Task: estimate the DFT-r2SCAN result for Cs3TaO2S2 (Imm2) (on the lattice of Cs3VO2S2) (remark: doubtful: it relaxed to a cell whose proportions differ from the given one's by over 8%; without LO-TO splitting).
Answer: highest optical phonon frequency at Γ 854 1/cm

Q: What does rev-vdW-DF2 give for NbRuSi (P-6m2) (remark: without LO-TO splitting)?
A: The highest optical phonon frequency at Γ is 360 1/cm.

Q: What does r2SCAN+D3(BJ) give for KNbO3 (R-3) (remark: without LO-TO splitting)?
A: The highest optical phonon frequency at Γ is 793 1/cm.
In experiments on KNbO3 (orthorhombic perovskite, Amm2), the highest zone-centre phonon is 601 cm⁻¹ (ceramic, Raman).

Q: What does DFT-r2SCAN give for Sr4SbTe2Cl (I4/mmm) (+1.2% biaxial strain in the (100) plane) (remark: without LO-TO splitting)?
A: The highest optical phonon frequency at Γ is 141 1/cm.